DFT results

## orthorhombic Ir2LuB2 in Fddd
r2SCAN results
theoretical Eg: 0.00 eV

## monoclinic AuRbSe3 in C2/c
HSE06 results
theoretical Eg: 1.79 eV

## tetragonal MoBe2ZnN4 in I-4
DD-r2SCANH with spin-orbit coupling results
theoretical Eg: 3.46 eV

## NiAs-type MnO in P63/mmc
HSE06 results
theoretical Eg: 3.03 eV
experiment: MnO (manganosite, Fm-3m): band gap 3.6 eV

## rhombohedral Mg4KSb3 in R-3m
HSE06 results
theoretical Eg: 1.19 eV

## spinel Sc2ZnS4
HSE06 results
theoretical Eg: 1.57 eV
experiment: band gap 2.1 eV (powder, 300 K, optical)

## trigonal Hf2LuCsO6 in P-31m
r2SCAN+rVV10 results
theoretical Eg: 4.64 eV

## monoclinic Ho4O7BCl in P2_1/c
r2SCAN+rVV10 results
remark: 4f levels left out
theoretical Eg: 5.36 eV

## orthorhombic VMnF4 in Cmmm
r2SCAN results
theoretical Eg: 1.45 eV

## CsPO3 in Cmc21
PBE results
theoretical Eg: 4.77 eV

## Cr2TiTe4 in C2/m
PBE results
theoretical Eg: 0.00 eV

## tetragonal Ru2ScP2 in I4/mmm
r2SCAN results
theoretical Eg: 0.00 eV

## monoclinic Te2Cl in C2/m
r2SCAN+rVV10 results
theoretical Eg: 0.93 eV

## triclinic Rb2AgC2N2 in P-1
HSE06 results
theoretical Eg: 3.31 eV

## monoclinic VNaK2O4 in C2/m
HSE06 results
theoretical Eg: 5.46 eV

## tetragonal TlPO4 in I-4
HSE06 results
theoretical Eg: 2.99 eV